Computed values

[hybrid DFT (HSE06)] ScLuAl2O6 in P21/c, at 12 GPa: theoretical lowest direct bandgap = 4.921 eV
[hybrid DFT (HSE06)] Sc2Sb2SeS3Te2, sheet: theoretical lowest direct bandgap = 1.940 eV
[DFT-PBEsol] hexagonal Al1 O4 V1 in P63mc, #186, fixed AlPO4 cell: theoretical lowest direct bandgap = 3.982 eV
[GW (G0W0 from PBE)] CaCdZn2O4 in Amm2, +3% biaxial strain in the (010) plane, other dimensions held: theoretical lowest direct bandgap = 1.545 eV
[HSE06@PBE] Ga3AlN4 in P-43m, -0.5% uniaxial strain along [111]: theoretical lowest direct bandgap = 3.405 eV; vs experiment: Ga3AlN4 (alloy, P63mc): band gap 3.95 eV (film, 106 nm, 300 K, spectroscopic ellipsometry)
[PBE+D3(BJ)] Sn2PtS6 in P-3m1: theoretical lowest direct bandgap = 1.523 eV
[PBE0@PBE] orthorhombic Hf2 Mg3 O7 in Cmc21, #36, (001)-plane biaxial strain: +3%: theoretical lowest direct bandgap = 6.289 eV
[HSE06@PBE] polar orthorhombic ZrO2: theoretical lowest direct bandgap = 6.017 eV; vs experiment: ZrO2 (monoclinic, P21/c): smallest direct gap 5.3 eV (electron energy loss spectroscopy)